First-principles data

| Crystal | Symmetry | Case | Theory | Remark | Result | measured |
|---|---|---|---|---|---|---|
| SrYCuSe3 | No. 63 | on the lattice of BaYCuSe3 | HSE06 | - | mean nearest-neighbour (NN) spacing 2.674 Å; mean distance d_avg of the 6 nearest atoms from the Sr site 3.240 Å | - |
| Na2Mg2SbAs | No. 99 | 1 + 1 superlattice | CAM-B3LYP | - | calculated band-gap energy 4.0 eV | - |
| B4PAsSb2 | No. 25 | at 2 GPa | HSE06 | - | calculated Eg^dir 0.868 eV | - |
| ScSbSe | No. 129 | - | MACE-MPA-0 (machine-learned potential) | - | K0 56 GPa | - |
| Sr5CaMg2Ag4 | No. 139 | on the lattice of BaSr5Mg2Ag4 | rMS-RPBEl | - | D(E) averaged from about 0.4 eV below to about 0.4 eV above EF 0.771 states/eV per atom | - |
| rocksalt NaBr | No. 225 | at 1.5 GPa | GGA-PBEsol | - | volume 25 Å³ per atom | NaBr (Fm-3m) at ambient pressure: volume = 26.65 Å³/atom (305 K, diffraction) |
| CoPt3Si8 | Pm-3m | - | AM05 | - | volume 15 Å³ per atom | - |
| Ga4AlP5 | No. 119 | - | GFN1-xTB (tight binding) | - | lowest Γ-point phonon frequency excluding acoustic modes (imaginary reported as negative) 69.62 cm-1 | - |
| half-Heusler TaRhSn | - | +1.5% biaxial strain in the (001) plane | PET-MAD-S 1.6 (machine-learned potential) | - | volume 20 Å³ per atom | - |
| Cd3SnS3Te | No. 160 | - | LC-ωPBE | without LO-TO splitting | maximum zone-center phonon frequency (no LO-TO splitting) 287 cm-1 | - |
| YRh2GaBC | No. 42 | - | GGA-PBEsol | doubtful: the cell and its end members may not have kept one structure | energy of mixing ΔE_mix (reference states: YRh2B2C and YRh2Ga2C, both in space group I4/mmm) -4.028 meV/atom | - |
| BaZn2Ge2 | No. 69 | - | GGA-PBEsol | doubtful: it relaxed to a cell whose proportions differ from the given one's by over 8% | D(E) averaged from about 0.2 eV below to about 0.2 eV above EF 0.210 states/eV per atom; intraband plasma frequency ωp (isotropic average) 3.534 eV; ħω_p,ab 3.823 eV; c-axis unscreened plasma energy 2.870 eV; (ρλ)_avg over directions 31.25 10⁻¹⁶ Ω m²; in-plane ρ0 × λ (⊥ c) 27.68 10⁻¹⁶ Ω m² | - |
| Cr2Rh | Fd-3m | - | SevenNet-l3i5 (machine-learned potential) | - | polycrystalline longitudinal sound velocity 6.219 km/s; polycrystalline shear wave velocity 3.025 km/s; elastic-constant Debye temperature TD 432.2 K | - |
| Ba2SrCaC4O12 | No. 6 | - | GGA-PBEsol | - | εs 10 | - |
| BaSn2I6 | No. 166 | - | TASK | - | CBM effective mass 0.48 m_0 | - |
| Hf2S | P63/mmc | +2.4% biaxial strain in the (10-10) plane | HSE06 | - | lowest Γ-point phonon frequency excluding acoustic modes (imaginary reported as negative) 72.97 cm-1 | - |
| In2Al2AsBi3 | No. 115 | - | r²SCAN | - | volume 32 Å³ per atom | - |
| LuPtP | No. 187 | - | r²SCAN | - | D(E) averaged from about 0.2 eV below to about 0.2 eV above EF 0.327 states/eV per atom; avg. Fermi velocity vF 6.392 10⁵ m/s | - |
| RbTaOI2Br2 | No. 5 | - | MVS | - | calculated band-gap energy 1.6 eV | - |
| baddeleyite-type NbNO | No. 14 | - | AM05 | - | volume 11 Å³ per atom | volume = 10.65 Å³/atom (diffraction) |
| TaMoN | P4/nmm | - | r²SCAN | - | E_form -0.9 eV atom⁻¹ | - |
| PbCdBr2I2 | C2/m | - | HSE06+D3(BJ) | - | calculated Eg^dir 3.672 eV | - |
| 3R-MoSe2 | R3m | +1.5% uniaxial strain along [1-100], other dimensions held | LDA | - | strain energy 2.570 meV/atom; uniaxial tensile stress (negative in compression) 2.746 GPa | - |
| TiPtSSe3 | No. 6 | -0.75% biaxial strain in the (100) plane | r2SCAN+D3(BJ) | without LO-TO splitting | maximum zone-center phonon frequency (no LO-TO splitting) 424 cm-1 | - |